Crystal & Symmetry & System & Theory & Remark & Result & observed \\
\hline
CaMgLaWO₆ & Cm & - & SevenNet-0 (machine-learned potential) & - & Voigt–Reuss–Hill shear modulus 39.95 GPa; Young's modulus (Voigt–Reuss–Hill average) 107.4 GPa; Poisson's ratio (Voigt–Reuss–Hill average) 0.344; v_L (polycrystal) 5.410 km/s; transverse wave speed c_T in a polycrystalline solid 2.637 km/s; Debye temperature Θ_D from the average sound velocity 366.3 K & - \\
LuNi2B2C & I4/mmm & +1% uniaxial strain along [001] & PBEsol & - & electrical resistivity at 300 K 39.5 micro-ohm cm & unstrained LuNi2B2C (I4/mmm): resistivity = 36 μΩ cm (single crystal, 300 K, dc transport) \\
BaMg₂As₂O₈ & R-3 & under an applied pressure of 3 GPa & HSE06 & - & calculated electronic band gap 5.75 eV & - \\
Sr2HfZr2O8 & C2/m & - & MACE-MPA-0 (machine-learned potential) & - & volume per atom 15.7 Å3/atom & - \\
SnGe & R-3m & - & PBEsol & - & volume per atom 28.8 Å3/atom & - \\
wurtzite InSb & - & +1.8% [1-100]/[0001] shear strain & r²SCAN+SOC & - & energy difference ΔE with respect to the unstrained lattice 0.617 meV per atom; shear stress 0.314 GPa & - \\
B2 NiMn & - & - & mBEEF & - & net spin moment 2.44 μ_B/atom & - \\
Ti2C & P42/mnm & - & HSE06 & - & DOS near E_F (about ±0.2 eV) 0.445 states/eV per atom & - \\
SiSe2 & I4/mcm & - & HSE06+D3(BJ) & - & calculated electronic band gap 2.36 eV & SiSe2 (phase not stated): band gap = 2.4 eV \\
3R-GaSe & - & uniaxial ε_[11-20] = +1.6%, ε_⊥ = 0 & BEEF-vdW & doubtful: the differences between the cells may be largely numerical noise or rounding & minimum optical phonon frequency ω_min at the Γ point (imaginary modes negative) 48.21 cm-1 & - \\
Al₂GeS & I-42d & - & PET-OMAD-S (machine-learned potential) & - & elastic stiffness c44 38.25 GPa; Poisson's ratio (Voigt–Reuss–Hill average) 0.295; v_L (polycrystal) 5.847 km/s; transverse wave speed c_T in a polycrystalline solid 3.152 km/s; Debye temperature Θ_D from the average sound velocity 374.8 K & - \\
SrO₂ & Immm & - & PBEsol & - & orientationally averaged electronic relative permittivity ε_r,∞ 3.216; n_∞ (orientational average) 1.793 & - \\
AgSbS₂ & Pnma & - & BEEF-vdW & - & enthalpy of formation -0.25 eV/atom & AgSbS2 (phase not stated): formation enthalpy = -103 kJ/mol (298 K, EMF) \\
La₃YSe₆ & P3m1 & - & r2SCAN & - & enthalpy of formation -2.21 eV/atom & - \\
α-Ti & P63/mmc & +1% uniaxial strain along [0001] & PBEsol & - & volume per atom 16.8 Å3/atom & unstrained Ti (P63/mmc): volume = 17.66 Å³/atom (diffraction) \\
Hf₂SnTiO₈ & Cmm2 & - & r2SCAN & without LO-TO splitting & highest Γ-point phonon frequency 796 cm-1 & - \\